Computed values

| formula | symmetry | case | measured | functional | remark | result |
|---|---|---|---|---|---|---|
| Zr2PbBaO6 | Cmmm | - | - | MACE-MPA-0 (machine-learned potential) | - | lowest optical phonon at the zone centre (negative if imaginary) -101.2 cm⁻¹ |
| Hf3SiO8 | Pmm2 | on the lattice of Hf3TiO8 | - | DFT-PBEsol | - | mean electron mass 0.49 m_e |
| HfSSe | P3m1 | +1.5% biaxial strain in the (0001) plane | - | PET-OMAD-S+D3(BJ) (machine-learned potential) | without LO-TO splitting | top optical phonon 297 cm-1 |
| In3AlP3Bi | Amm2 | - | - | DFT (LDA) | - | volume 22 Å³/atom |
| Pd3Rb2Te4 | Fddd | lattice fixed to that of Rb2Pd3Se4 | - | LAK | doubtful: the gap is so narrow that the bands may be inverted | mean electron mass 0.50 m_e |
| ZnNa2Br4 | Pnma | biaxially strained by +0.8% in the (001) plane | ZnNa2Br4 (Pnma): a = 14.463, b = 8.53, c = 6.766 Å (diffraction, on the paper's own axes) | DFT-PBEsol | - | lattice constant a 14.54 Å; lattice constant b 8.594 Å; lattice constant c 6.660 Å; density 3.440 g/cm³; mean distance to the nearest neighbour 2.555 Å; shortest distance from Na to its first shell of neighbours 2.924 Å |
| rutile germanium oxide | P42/mnm | under 6 GPa pressure | - | vdW-DF-cx | doubtful: the differences between the cells may be largely numerical noise or rounding | lowest optical phonon at the zone centre (negative if imaginary) 74.82 cm⁻¹ |
| ordered AgGa0.5Al0.5S2 | I-4 | (001) plane strained biaxially by +2.4%, remaining dimensions unchanged | - | DFT-PBEsol | without LO-TO splitting | top optical phonon 399 cm-1 |
| LiAsO3 | R-3c | +1.5% biaxial strain in the (0001) plane, other dimensions held | - | DFT-PBEsol | - | mean electron mass 0.42 m_e |
| FeZnBaH6 | F-43m | - | - | DFT-PBEsol | - | energy of formation -0.1 eV/atom |
| Mg2BaPAs | P4mm | - | - | PET-OMAD-S (machine-learned potential) | - | energy of formation -0.8 eV/atom |
| BiSbSTe2 | - | two-dimensional (2D) nanosheet, biaxial in-plane strain ε = +3% | - | DFT-PBEsol | without LO-TO splitting | top optical phonon 219 cm-1 |
| bct tin | I4/mmm | -3.6% [100] uniaxial strain, lateral dimensions fixed | - | AM05 | doubtful | energy relative to the unstrained cell 8.056 meV/atom |
| SnSi2 | I-4m2 | (001) plane strained biaxially by -2.25%, remaining dimensions unchanged | - | DFT-PBEsol | - | mean distance to the nearest neighbour 2.448 Å; shortest distance from Sn to its first shell of neighbours 2.526 Å; longest distance from Sn to its first shell of neighbours 2.536 Å |
| CuAu I | - | biaxially strained by -2% in the (001) plane | - | DFT-PBE | - | density of states within about 0.2 eV of the Fermi level 0.312 states/eV per atom; mean Fermi velocity 10.61 10⁵ m/s |
| Ir3Pd | Pm-3m | on the lattice of Ni3Pd | - | DFT (LDA) | - | calculated band gap 0.0 eV |
| Ga4AlAs5 | I-4 | - | - | PBE+D3 | - | volume 24 Å³/atom |
| trigonal selenium | - | - | volume 26.10 Å³/atom (diffraction) | PBE+D3(BJ) | - | volume 24 Å³/atom |
| WSnO5 | Cm | - | - | PET-OMat-S (machine-learned potential) | - | volume 13 Å³/atom |
| nickel diarsenide | Pnnm | lattice fixed to that of CuAs2 | - | DFT-PBEsol | - | density of states within about 0.2 eV of the Fermi level 0.497 states/eV per atom |
| AlGaNP | P3m1 | - | - | DFT-PBEsol | - | lattice constant a 3.480 Å; lattice constant c 11.61 Å; density 3.864 g/cm³; mean distance to the nearest neighbour 2.044 Å |
| AlB3N4 | Pmm2 | under 2 GPa pressure | - | GFN1-xTB (tight binding) | - | mean electron mass 1.18 m_e |
| RuNb3N4 | P3m1 | (0001) plane strained biaxially by +1.5%, remaining dimensions unchanged | - | DFT-r2SCAN | - | density of states within about 0.2 eV of the Fermi level 0.415 states/eV per atom |
| Al2NP | P-6m2 | - | - | DFT (LDA) | - | calculated smallest direct gap 0.894 eV |
| Cd3S2Te | C2/m | +0.75% [010]/[100] shear strain | - | DFT-PBEsol | - | density of states within about 0.4 eV of the Fermi level 0.151 states/eV per atom; energy relative to the unstrained cell 0.107 meV/atom; shear stress 0.206 GPa |
| SnPb2SiGe4 | Amm2 | +0.75% biaxial strain in the (010) plane | - | DFT-PBE | - | volume 30 Å³/atom |
| Mn3SnO7 | P21/m | - | - | DFT-r2SCAN | - | largest spin moment on one atom 3.770 μB |
| alpha-molybdic oxide | Pnma | +2% uniaxial deformation along [100] | MoO3 (orthorhombic alpha-MoO3, Pnma): smallest direct gap 3.2 eV (nanostructure, diffuse reflectance spectroscopy) | vdW-DF-cx | - | calculated smallest direct gap 2.596 eV |
| ordered CuAl0.5Ga0.5O2 | P-3m1 | - | CuAl0.5Ga0.5O2 (alloy, R-3m): band gap 2.84 eV (optical absorption) | PW91 | - | calculated band gap 1.2 eV |
| Sn2SSe | Amm2 | - | - | rev-vdW-DF2 | - | energy of formation -0.5 eV/atom |
| ordered AlP0.5As0.5 | Cm | +1% [100] uniaxial strain, lateral dimensions fixed | - | DFT-PBEsol | - | energy relative to the unstrained cell 0.995 meV/atom; uniaxial stress, positive in tension 1.492 GPa |
| AlV4Se8 | F-43m | lattice fixed to that of V4AlS8 | - | DFT-HSE06 | - | net moment 0.4 μB/atom |